Al5Rh4Ir (space group P4/m, No. 83), point defect Hg_Al (next to 8 Rh), 1 out of 15 / PBEsol / density of states within about 0.4 eV of the Fermi energy: 0.250 states/eV per atom
AlCs3O3 (space group P21/c, No. 14), point defect P_O (site 2 of 3), 1 out of 12 / HSE06@PBE (remark: doubtful) / calculated largest energy gap near the Fermi level: 1.546 eV
orthorhombic MgGeN2(010) surface (space group Pna21, No. 33), 10.0 Å thick film / PBE0@PBE / EA: 2.6 eV
TiAl, (110) film, about 8 Å thick ({100} on the underlying cubic axes), with Hg for the outermost Al / PBE / density of states within about 0.2 eV of the Fermi energy: 1.161 states/eV per atom / spin polarization ratio near the Fermi energy: 0.39 % / maximum local spin moment: 0.289 Bohr magnetons
TaTiSi4(110) surface (space group C2/m, No. 12), 3.4 Å thick film / PBE / surface energy γ: 1.9 J m⁻²
PtPdSi2 (space group Pmn21), (010) surface, 11.1 Å film / vdW-DF / calculated band gap: 0.0 eV
InZnScO4 (space group R3m, No. 160) / PBEsol / length of lattice vector a: 3.401 Å / cell parameter along the c axis: 26.42 Å
Sn3GeSSe7 (space group Pm), sheet, 1 layer / PBE+D3(BJ) (remark: doubtful) / ionization energy: 5.9 eV
LaNaO2(11-20) surface (space group R-3m, No. 166), 7.2 Å thick film / PBE+D3(BJ) / surface energy γ: 1.3 J m⁻²
AlAs / LAK / cell volume per atom: 24 Å³ per atom; vs expt.: volume 22.67 Å³/atom (diffraction)
Ni2Rh2PtRu (space group C2/m, No. 12) / SevenNet-0 (machine-learned potential) / G_VRH: 64.17 GPa / aggregate Young's modulus Y (VRH): 177.7 GPa / frequency of the highest optical mode at Γ in the computed cell: 236.4 1/cm / alloy formation enthalpy from the C2/m parent compounds RuRh3Ni2 and RuPt3Ni2: -15.08 meV atom⁻¹ / polycrystalline Poisson's ratio ν (Hill average): 0.385 / isotropic aggregate VP: 5.162 km s⁻¹
hexagonal MgB2(11-20) surface, 6.2 Å thick film / PBE / surface energy γ: 2.3 J m⁻²